Simulation summary

MnSc6As2 (P-62m, #189) | TASK | DOS near EF (about ±0.2 eV): 0.587 states/eV per atom
Pd4RhCa5(110) (P4/mmm, #123), slab thickness = 9.9 Å | rev-vdW-DF2 | DOS near EF (about ±0.2 eV): 0.401 states/eV per atom
Ni3Al (Pmmn), (001) surface, 12.8 Å film | DFT-LDA | DOS near EF (about ±0.2 eV): 1.231 states/eV per atom
CuClI(100) (P-1, #2), slab thickness = 16.2 Å | r2SCAN meta-GGA | DOS near EF (about ±0.2 eV): 0.901 states/eV per atom
Zn5Ag4Pd(101) (P4/mmm, #123), slab thickness = 6.0 Å | r2SCAN meta-GGA | DOS near EF (about ±0.2 eV): 0.359 states/eV per atom
1T-PdSe2(11-20) (P-3m1, #164), slab thickness = 9.4 Å | r2SCAN+rVV10 | DOS near EF (about ±0.2 eV): 0.225 states/eV per atom
Al6CuRu2(100) (C2/m, #12), slab thickness = 12.5 Å | DFT (PBEsol) | DOS near EF (about ±0.2 eV): 0.374 states/eV per atom
MnNbAs(10-10) (P-62m, #189), slab thickness = 16.7 Å | r2SCAN meta-GGA (remark: not the ground state) | DOS near EF (about ±0.2 eV): 0.638 states/eV per atom | DOS spin polarization near EF: -0.29 % | highest spin magnetic moment among all atomic sites: 4.173 μ_B
Cu2MgBa(11-20) (R-3m, #166), slab thickness = 4.5 Å | HSE12s (remark: doubtful) | DOS near EF (about ±0.2 eV): 0.365 states/eV per atom
alpha-Cr(311), slab thickness = 5.5 Å | r2SCAN meta-GGA | DOS near EF (about ±0.2 eV): 0.930 states/eV per atom
SnMn3 (P63/mmc, #194) | HSE06 hybrid DFT | DOS near EF (about ±0.2 eV): 0.389 states/eV per atom | DOS spin polarization near EF: -25.82 % | highest spin magnetic moment among all atomic sites: 3.583 μ_B; vs observed: ordered moment 3 μB (for Mn, by neutron diffraction)
InLaO (P4/nmm, #129) | BLYP (remark: doubtful) | DOS near EF (about ±0.2 eV): 0.499 states/eV per atom
InAg2Y3(110) (P4/mmm, #123), slab thickness = 7.6 Å | DFT (PBEsol) | DOS near EF (about ±0.2 eV): 1.090 states/eV per atom
GaFe4Ti5(101) (P4/mmm, #123), slab thickness = 11.5 Å | HSE06 hybrid DFT | DOS near EF (about ±0.2 eV): 0.303 states/eV per atom
SnPtMg2(110) (P4/mmm, #123), slab thickness = 6.6 Å | vdW-DF2 (remark: doubtful) | DOS near EF (about ±0.2 eV): 0.498 states/eV per atom
Pt8Ti(100) (I4/mmm, #139), slab thickness = 16.6 Å | r2SCAN meta-GGA | DOS near EF (about ±0.2 eV): 0.983 states/eV per atom
Zn3Ni2PtZr3 (P-62m, #189) | MS-PBEl | DOS near EF (about ±0.2 eV): 0.675 states/eV per atom
TiPd, (100) film, about 11 Å thick, with Ni for the outermost Pd | r2SCAN meta-GGA | DOS near EF (about ±0.2 eV): 1.121 states/eV per atom
NbMo (Fd-3m) | HISS | DOS near EF (about ±0.2 eV): 0.596 states/eV per atom | average Fermi velocity: 7.995 10⁵ m/s
MoTaAs2(10-10) (P-3m1, #164), slab thickness = 5.7 Å | DFT (PBEsol) | DOS near EF (about ±0.2 eV): 0.842 states/eV per atom
SnNbHfS6 (P312, #149) | HSEsol | DOS near EF (about ±0.2 eV): 0.150 states/eV per atom
SnPd2Ca, film with its surfaces parallel to the (001) planes, thickness ≈ 11 Å, indices referred to the ordered cell | HSE06 hybrid DFT | DOS near EF (about ±0.2 eV): 0.299 states/eV per atom
InFe2Ti (P4/mmm, #123) | DFT (PBEsol) | DOS near EF (about ±0.2 eV): 1.047 states/eV per atom | average Fermi velocity: 1.722 10⁵ m/s | DOS spin polarization near EF: -71.91 % | highest spin magnetic moment among all atomic sites: 0.507 μ_B
InIr2Zr (I4/mmm, #139) | r2SCAN+D3(BJ)-ATM | DOS near EF (about ±0.2 eV): 0.233 states/eV per atom | average Fermi velocity: 8.615 10⁵ m/s